SrAgF4 (I4/mcm): calculated and measured properties

Lattice constant a. Calculations give 5.775 Å with DFT (r2SCAN). In the lab it is 5.73 Å (powder, Guinier X-ray diffraction) and 5.74 Å (KBrF4 type).

Lattice constant c. Calculations give 11.1 Å with DFT (r2SCAN). Measurements give 11.12 Å (powder, Guinier X-ray diffraction).